First-principles data

When InGaScAlO6 (space group Cm) (P = 5 GPa) is calculated with PET-MAD-S 1.6 (machine-learned potential), the volume per atom is 11.4 Å^3/atom.

When Mn3VTaO9 (space group P21) is calculated with PBE+U, the volume per atom is 11.4 Å^3/atom.

We ran GGA-PBE on titania (space group P3121) (uniaxially strained by -1% along [0001]) and found that its volume per atom is 20.1 Å^3/atom. When unstrained TiO2 (P42/mnm) is measured, the volume is 10.41 Å³/atom (diffraction).

We ran GGA-PBE on ordered W0.5Mo0.5Zn6 (space group R-3m) and found that its volume per atom is 16.3 Å^3/atom.

When lutetium tantalate (space group P-4m2) is calculated with MACE-MPA-0 (machine-learned potential), the volume per atom is 11.2 Å^3/atom. As measured, LuTaO4 (P2/c) has a volume of 11.92 Å³/atom (diffraction).

We ran PET-MAD-S 1.6 (machine-learned potential) on Pb3C2Ge (space group I-4m2) and found that its volume per atom is 21.5 Å^3/atom.

When ordered GeS0.375Se0.625 (space group P2/m) is calculated with PET-OMAD-S (machine-learned potential), the volume per atom is 20.6 Å^3/atom.

When potassium chromium trifluoride (space group Pm-3m) is calculated with SevenNet-0 (machine-learned potential), the volume per atom is 15.1 Å^3/atom. Measurements on KCrF3 (I4/mcm) find a volume of 14.69 Å³/atom (diffraction).

We ran PBE+D3(BJ) on InVP2Br2 (space group P-6m2) (uniaxially strained by -2% along [1-100]) and found that its volume per atom is 22.6 Å^3/atom.

We ran r2SCAN+D3(BJ) on HfPdTi (space group Pnma) (P = 10 GPa) and found that its volume per atom is 17.0 Å^3/atom.

We ran GGA-PBE on Fe2Co2Ni (space group C2/m) and found that its volume per atom is 11.3 Å^3/atom.

When WGeSi (space group I4mm) (P = 3 GPa) is calculated with r²SCAN, the volume per atom is 14.0 Å^3/atom.

When Pb3Si5 (space group Pmm2) (-2% biaxial strain in the (001) plane) is calculated with PET-OMat-S (machine-learned potential) (remark: doubtful: it relaxed to a cell whose proportions differ from the given one's by over 8%), the volume per atom is 27.3 Å^3/atom.

We ran spline MEAM (force field) on α-tantalum metal (P = 8 GPa) and found that its volume per atom is 17.6 Å^3/atom. When Ta (Im-3m) at ambient pressure is measured, the volume is 18.01 Å³/atom (diffraction).

When Ba2HfZrO6 (space group Fm-3m) (uniaxially strained by -1.5% along [110]) is calculated with GGA-PBE, the volume per atom is 14.9 Å^3/atom.

When Al6SbAs5 (space group P3m1) is calculated with GGA-PBEsol, the volume per atom is 23.9 Å^3/atom.

When AuAg7InSn (space group Pm) (uniaxially strained by -0.8% along [001]) is calculated with GGA-PBEsol, the volume per atom is 18.1 Å^3/atom.

We ran PET-OMAD-S (machine-learned potential) on ZrNbCSi (space group R3m) and found that its volume per atom is 14.8 Å^3/atom.

We ran DFT-LDA on cubic BaFeO3 (space group Pm-3m) and found that its volume per atom is 11.5 Å^3/atom. In experiments on BaFeO3 (R3m), the volume is 13.08 Å³/atom (293 K, diffraction).

We ran GGA-PBEsol on K2TaBiO6 (space group Amm2) and found that its volume per atom is 13.7 Å^3/atom.

When Ge4O5 (space group I4/m) is calculated with GGA-PBE, the volume per atom is 14.8 Å^3/atom.

We ran PET-OMat-S (machine-learned potential) on Fe2Co4InSi (space group R-3m) and found that its volume per atom is 12.2 Å^3/atom.

When In2GaAlSe6 (space group R3) (uniaxially strained by +1% along [0001]) is calculated with GGA-PBE, the volume per atom is 24.3 Å^3/atom.

When Ta3Mn3Sb2 (space group Pmm2) ((010) plane strained biaxially by -2.4%) is calculated with GGA-PBE, the volume per atom is 16.1 Å^3/atom.

We ran PBE+D3(BJ) on antimony(III) selenide (space group Pnma) (uniaxially strained by -1.5% along [001]) and found that its volume per atom is 26.2 Å^3/atom. In experiments on unstrained Sb2Se3 (Pnma), the volume is 27.09 Å³/atom (diffraction).

We ran MACE-MPA-0 (machine-learned potential) on GeSi2 (space group P-3m1) and found that its volume per atom is 21.3 Å^3/atom.

When GeSi3O8 (space group Immm) (+3% biaxial strain in the (010) plane) is calculated with r²SCAN, the volume per atom is 8.6 Å^3/atom.

We ran GGA-PBEsol on CsNaPb2I6 (space group P4/mmm) and found that its volume per atom is 48.5 Å^3/atom.

When AgCu2Al (space group F-43m) is calculated with DFT-LDA, the volume per atom is 13.1 Å^3/atom.

We ran GGA-PBE on Hf4Mo2BN (space group P-3m1) and found that its volume per atom is 16.1 Å^3/atom.

We ran DFT-LDA on Ge2SSe (space group P21/m) (-1.5% uniaxial strain along [010]) and found that its volume per atom is 20.1 Å^3/atom.

We ran EAM (force field) on Al2Cu (space group I4/mmm) (at 3 GPa) and found that its volume per atom is 13.2 Å^3/atom. Experiment gives Al2Cu (I4/mcm) at ambient pressure a volume of 14.96 Å³/atom (diffraction).